Computed values

At the HSE03 level, Pd2FeCo (Imm2, orthorhombic) shows an electronic DOS in a window of about ±0.2 eV centered on the Fermi energy of 0.499 states/eV per atom, a spin polarization near the Fermi level of -55.10 % and a largest local spin magnetic moment μ_spin of 3.480 μ_B.
According to HSE06, As4Al2NSb5 (Pm, monoclinic) (constrained to the In4Al2NSb5 lattice) has an electronic DOS in a window of about ±0.4 eV centered on the Fermi energy of 0.288 states/eV per atom.
At the WC level, LuNi4Ga2Al (R-3m) (+1% biaxial strain in the (10-10) plane, other dimensions held) shows a calculated band gap of 0.0 eV.
Experiment gives MnB (Pnma) a = 5.563, b = 2.977, c = 4.147 Å (300 K, diffraction, on the paper's own axes) and a density of 6.32 g/cm³ (X-ray). At the PBEsol level, FeB-type MnB (Pnma, orthorhombic) shows a unit-cell edge length a of 5.361 Å, a length of lattice vector b of 2.963 Å, a unit-cell parameter c of 4.070 Å, a mass per unit volume of 6.756 g/cm3, a mean nearest-neighbour distance of 1.969 Å and a minimum first-shell distance around B of 1.799 Å.
At the LDA level, In4GaSb5 (I-4, tetragonal) shows a V/N of 32 Å^3/atom.
According to r2SCAN, Ta2Mn4GeSi (P4/mmm, tetragonal) (remark: doubtful: it relaxed to a cell whose proportions differ from the given one's by over 8%) has a K0 of 55 GPa.
At the TASK level, COS (R3m, rhombohedral) (at 2 GPa) shows a calculated minimum direct band gap of 5.715 eV.
At the AM05 level, IrPtNi2Al4 (I4mm, tetragonal) (-1.5% axial strain in the [110] direction) shows a calculated band gap of 0.0 eV.
At the HSE06+D3 level, CO2 (P42/mnm, tetragonal) shows a calculated band gap of 8.3 eV.
At the PBEsol level, Eu2H3Br (P-3m1, trigonal) shows a V/N of 16 Å^3/atom.
In the lab, C4H5N3O2 (P1) at ambient pressure shows a volume of 9.69 Å³/atom (105 K, diffraction). At the PBEsol+D3(BJ) level, C4H5N3O2 (P1, triclinic) (at 2 GPa) shows a V/N of 8 Å^3/atom.
According to MACE-MPA-0 (machine-learned potential), Co4As4Te3Se (R3) (remark: without LO-TO splitting) has a top zone-centre optical mode of 246 1/cm.
According to WC, TaNbVO6 (Cm, monoclinic) (ferromagnetic alignment) has a largest local spin magnetic moment μ_spin of 1.977 μ_B.
According to PBEsol, Pb3HgTe4 (P4/mmm, tetragonal) (at 4 GPa) (remark: doubtful: the average over energy may be far from the value at the Fermi level itself, and can even change the other way) has an electronic DOS in a window of about ±0.2 eV centered on the Fermi energy of 0.321 states/eV per atom.
At the SevenNet-0 (machine-learned potential) level, SnGe3Te4 (R-3m) shows a V/N of 28 Å^3/atom.
When FePt3 (Pm-3m) at ambient pressure is measured, the ordered moment is 3.3 μB (for Fe, neutron diffraction). According to MVS, isoferroplatinum (FePt3) (at 10 GPa) (remark: not the ground state) has an electronic DOS in a window of about ±0.2 eV centered on the Fermi energy of 0.611 states/eV per atom, a ⟨vF⟩ of 4.487 10⁵ m/s, a spin polarization near the Fermi level of -55.48 % and a largest local spin magnetic moment μ_spin of 3.468 μ_B.
At the PBEsol level, Mn2Al3Ga3 (Cmm2, orthorhombic) shows a magnetic moment per atom of 0.4 μB/atom.
At the rSCAN level, AlNb2Mo (Immm, orthorhombic) shows an electronic DOS in a window of about ±0.2 eV centered on the Fermi energy of 0.765 states/eV per atom and a ⟨vF⟩ of 3.212 10⁵ m/s.
At the SCAN level, KSrHgSb (P-43m, cubic) shows a directional harmonic mean hole mass ⟨1/mh*⟩⁻¹ of 0.409 m_e.
According to PBEsol, Ti6NbAl5 (P2/m) (+4.5% shear strain between [100] and [010]) has an electronic DOS in a window of about ±0.4 eV centered on the Fermi energy of 0.842 states/eV per atom, a strain energy Es of 9.065 meV atom⁻¹ and a stress in shear of 4.029 GPa.
According to PBEsol, Fe2PtB2 (P4/mbm, tetragonal) has an E_f of -0.2 eV per atom.
According to HSE06, ZnCoCr3AlSe8 (R3m) (remark: not the ground state) has a largest local spin magnetic moment μ_spin of 3.163 μ_B.
At the rev-vdW-DF2 level, TiCo4Ni (F-43m) shows a calculated band gap of 0.0 eV.
According to TPSS, Al3SbAs2 (P-3m1) (P3m1 order with 33% unlike pairs) has an electronic DOS in a window of about ±0.4 eV centered on the Fermi energy of 0.313 states/eV per atom.